Calculated properties

r²SCAN run on BaCuYSe3 (P21/m) finished: lowest q = 0 optical phonon frequency ν_opt (minus sign if imaginary) = 47.99 1/cm, orientation-averaged phonon thermal conductivity at 300 K = 1.392 W m⁻¹ K⁻¹, average lattice thermal conductivity of the isotopically pure crystal at 300 K = 1.399 W m⁻¹ K⁻¹
AM05 run on thortveitite (Sc2Si2O7) (C2/m) finished: heat of formation = -3.2 eV per atom
vdW-DF-cx run on ZrSb2O6F2 (P-3m1) finished: heat of formation = -1.8 eV per atom
PBEsol run on Mg4CdZnO6 (P2/m) finished: εs = 17
PET-OMat-S (machine-learned potential) run on CoPdGe4 (R-3m) (remark: doubtful: it relaxed to a cell whose proportions differ from the given one's by over 8%) finished: Hill shear modulus = 31.89 GPa, Young's modulus (Voigt–Reuss–Hill average) = 86.77 GPa, elastic stiffness c11 = 147.9 GPa, elastic stiffness c12 = 91.13 GPa, elastic stiffness c13 = 81.04 GPa, elastic stiffness c33 = 133.1 GPa
PBEsol run on TiO (P-62m), -2.4% biaxial strain in the (10-10) plane finished: DOS near EF (about ±0.2 eV) = 0.142 states/eV per atom, strain energy per atom = 17.79 meV per atom, average of the two in-plane principal stresses (tension taken as positive) = -12.09 GPa
DD-PBE0 run on ZnAl2O4 spinel, -2.25% [111] uniaxial strain finished: calculated bandgap = 7.3 eV
HSE06 run on Sc3SbBi2 (P-3m1) finished: lowest q = 0 optical phonon frequency ν_opt (minus sign if imaginary) = 73.95 1/cm
r2SCANh run on Mg2STe (R3m) finished: calculated bandgap = 2.6 eV
PET-OMAD-S (machine-learned potential) run on W4Si3Ge5 (Imm2) finished: polycrystalline shear wave velocity = 3.613 km s⁻¹, Debye temperature from elastic constants = 488.8 K
HSE12s run on LaPdGe (I41md) finished: calculated bandgap = 0.0 eV
PET-OMat-S (machine-learned potential) run on BaIn2Sb (P4mm) finished: lowest q = 0 optical phonon frequency ν_opt (minus sign if imaginary) = 58.18 1/cm
PET-OMat-S (machine-learned potential) run on Pd2CuAl3 (P-3m1) (remark: without LO-TO splitting) finished: top zone-centre optical mode = 275 1/cm
r²SCAN run on Cs2PuCl6 (P-3m1), +0.8% biaxial strain parallel to (11-20) finished: net spin moment = 0.4 μB/atom
PBEsol run on In2SnTe (I-42d) finished: lowest q = 0 optical phonon frequency ν_opt (minus sign if imaginary) = 31.82 1/cm, orientation-averaged phonon thermal conductivity at 300 K = 3.717 W m⁻¹ K⁻¹, lattice thermal conductivity κ⊥ (normal to c) at 300 K = 3.822 W m⁻¹ K⁻¹, κph ∥ c at 300 K = 3.506 W m⁻¹ K⁻¹, average lattice thermal conductivity of the isotopically pure crystal at 300 K = 3.745 W m⁻¹ K⁻¹
PBEsol run on NaKInGaF6 (F-43m), +3% shear, axes [001] and [110] (remark: without LO-TO splitting) finished: top zone-centre optical mode = 523 1/cm
PBEsol run on Pb4SSe3 (R-3m) finished: heat of formation = -0.5 eV per atom
PBEsol run on K2CdBrCl3 (Cm) finished: bulk modulus K = 19 GPa
HSE06 run on PdSeO3 (P21/m), -2.4% biaxial strain in the (001) plane, other dimensions held finished: calculated minimum direct energy gap = 3.062 eV
rSCAN run on SrZnAg (P-6m2) finished: DOS near EF (about ±0.2 eV) = 0.554 states/eV per atom, average electron speed at the Fermi level = 6.548 10⁵ m/s
GFN1-xTB (tight binding) run on PbGe7 (P3m1) finished: DOS near EF (about ±0.2 eV) = 0.118 states/eV per atom
HSE06 run on Zr2AuZn (P4mm) finished: calculated bandgap = 0.0 eV
HSE06+BSE run on CaTlSCl (R3m) finished: lowest direct exciton binding energy = 0.610 eV, energy of the first bright exciton = 3.316 eV, n at 589 nm including e–h interaction = 2.484
r2SCAN+rVV10 run on InS (Pnnm) finished: V/N = 24 Å^3/atom [experimental value: volume = 23.29 Å³/atom (diffraction)]
r2SCAN+D3(BJ) run on SrHfO3 (Cmcm) finished: calculated minimum direct energy gap = 4.600 eV [experimental value: SrHfO3 (Pnma): band gap = 6.1 eV (film, spectroscopic ellipsometry)]
PBEsol run on AuBi3O6 (P2/m) (remark: doubtful: two programs disagree under PBEsol) finished: reciprocal of the direction-averaged inverse hole effective mass = 1.323 m_e
LDA (VWN) run on Ca2PbTe3 (P-3m1) finished: reciprocal of the direction-averaged inverse hole effective mass = 0.312 m_e
HSE06 run on LaRh2Si2N (I4/mmm) finished: calculated bandgap = 0.0 eV
r²SCAN run on Ni (Pm-3n) finished: lowest q = 0 optical phonon frequency ν_opt (minus sign if imaginary) = 113.0 1/cm
r2SCAN+rVV10 run on KrH2 (P42/mnm) (remark: doubtful) finished: reciprocal of the direction-averaged inverse hole effective mass = 3.865 m_e
r²SCAN run on Ag2CuAl (Pmmm) finished: heat of formation = 0.0 eV per atom
r²SCAN run on Sc2InAl2N5 (R-3m) finished: V/N = 10 Å^3/atom